DFT results

trigonal Cd1 Cs1 K1 S2 in P3m1 by MS2 -> atomic volume 32.5 A^3/atom
tetragonal Au1 Nb1 in P4/nmm by rev-vdW-DF2 -> atomic volume 17.7 A^3/atom
rhombohedral Al3 N4 Sc1 in R3m, +1.5% biaxial strain parallel to (0001) by vdW-DF -> atomic volume 12.1 A^3/atom
rutile HfO2 by r2SCAN -> atomic volume 12.4 A^3/atom; vs experiment: HfO2 (P21/c): volume 11.53 Å³/atom (diffraction)
tetragonal Cs2 F5 Fe1 in P4/mmm by HSE06 -> atomic volume 22.5 A^3/atom
MgSrRh4 in F-43m by r²SCAN+rVV10 -> atomic volume 17.4 A^3/atom
rock-salt CaO in Fm-3m by PBEsol -> atomic volume 13.6 A^3/atom; vs experiment: volume 13.91 Å³/atom (diffraction)
Mg3CdSe4 in R-3m by r2SCAN -> atomic volume 21.1 A^3/atom